Compound	Symmetry	System	Method	Remark	Result	experimental value
Ni2Al5	-	(001) thin film, around 10 angstroms thick, outermost aluminum swapped out for gallium	HSE06	-	computed energy band gap 0.00 eV	-
Ta2Se	No. 129	2D sheet, 1 layer thick	LDA	doubtful: it includes the strain energy of another functional's geometry	formation energy per atom -0.43 eV per atom	-
Mo2V2S5Te3	Cm	-	r2SCAN+D3(BJ)	-	a 26.47 Å; b-axis length 3.243 Å; unit cell dimension c 5.747 Å	-
GaAlSb2	No. 25	V_Al[0] center (site 1 of 3), 24-atom supercell, referenced to the pure elements	r²SCAN	doubtful	formation energy 2.73 eV	-
SrPdF4	I4/mcm	K substituting for Sr, 1 in 4	N12	-	cell spin magnetic moment 1 Bohr magnetons; maximum local spin moment 0.210 Bohr magnetons	-
Rb2CdPb	No. 63	-	r²SCAN	doubtful: the gap is so narrow that the bands may be inverted	harmonic mean of the directional hole effective masses 0.848 mₑ	-
Pt2Ni5Ga2	C2/m	(001) surface, 11.0 Å film	WC	-	work function φ 4.94 eV	-
(010) LaTaN2O surface	No. 11	slab thickness = 3.9 Å	HSE06	-	average nearest-neighbor distance ⟨dNN⟩ 1.944 Å; film thickness t from the outermost nuclear positions 2.309 Å; shortest interatomic contact 1.853 Å	-
AuCoF6	No. 2	2D sheet, 1 layer thick	PBEsol+SOC	-	VBM depth below vacuum 7.98 eV	-
(11-20) Nb4InB2P surface	No. 187	slab thickness = 6.5 Å	HSE06	doubtful: it includes the strain energy of another functional's geometry	surface energy 2.86 J/m²	-
TiCr2S6	No. 12	-	rVV10	-	formation energy per atom -0.94 eV per atom	-
Ga2Al3N5	No. 12	C_N center (site 2 of 3), 1 out of 20	HISS	-	computed width of the largest electronic gap close to EF 2.795 eV; cell spin magnetic moment 1 Bohr magnetons; maximum local spin moment 0.418 Bohr magnetons	Ga2Al3N5 (alloy, P63mc): band gap = 5.0 eV (film, 10 K, band-edge photoluminescence peak)
CuInCrS4	Imma	neutral Cr interstitial, 28-atom cell	r²SCAN	-	electronic density of states near the Fermi level (within about 0.4 eV) 0.285 states/eV per atom; spin polarisation near the Fermi level 51.08 %; cell spin magnetic moment 14.01 Bohr magnetons; maximum local spin moment 2.871 Bohr magnetons	-
TiTaC2	R-3m	Mn substituting for Ta (site 1 of 2), 8.33% Mn	r²SCAN	-	electronic density of states near the Fermi level (within about 0.4 eV) 0.274 states/eV per atom; spin polarisation near the Fermi level 6.14 %; cell spin magnetic moment 2.704 Bohr magnetons; maximum local spin moment 2.776 Bohr magnetons	-
Ba3Ag8	Immm	-	HISS	-	electronic density of states near the Fermi level (within about 0.4 eV) 0.331 states/eV per atom	-
Ti4CoPt3Si4	No. 6	V_Ti[0] center (next to 1 Co, 5 Pt, 5 Si and 4 Ti), 24-atom supercell, referenced to the pure elements	PBEsol	-	formation energy 3.50 eV	-
(110) TiRh5Ga4 surface	No. 123	slab thickness = 6.2 Å	PET-OMAD-S (machine-learned potential)	-	surface energy 1.51 J/m²	-
Ba2MgCu2	No. 127	V_Ba[0] center, 40-atom simulation cell	N12	-	electronic density of states near the Fermi level (within about 0.4 eV) 0.650 states/eV per atom	-
KMg2Cd2As3	R-3m	(11-20) surface, 8.8 Å film	r²SCAN	-	computed smallest direct gap 1.355 eV	-
L12 TiCo3	-	Pd_Co center, 1 out of 24	MACE-MPA-0 (machine-learned potential)	-	substitutional energy -0.14 eV	-
Ga2SiS	I-42d	-	DD-RSH-CAM	-	computed energy band gap 1.99 eV	-
Ca2MgRh4As3	No. 115	P_As center (4-fold site), 1 out of 12	HSE06	-	substitutional energy -0.84 eV	-
(010) V2Ru2Ga surface	No. 63	slab thickness = 10.6 Å	r²SCAN	-	average nearest-neighbor distance ⟨dNN⟩ 2.561 Å; film thickness t from the outermost nuclear positions 8.463 Å; shortest interatomic contact 2.540 Å	-
(110) MgScNiCu surface	No. 216	slab thickness = 6.6 Å	r2SCAN+rVV10	-	work function φ 3.88 eV	-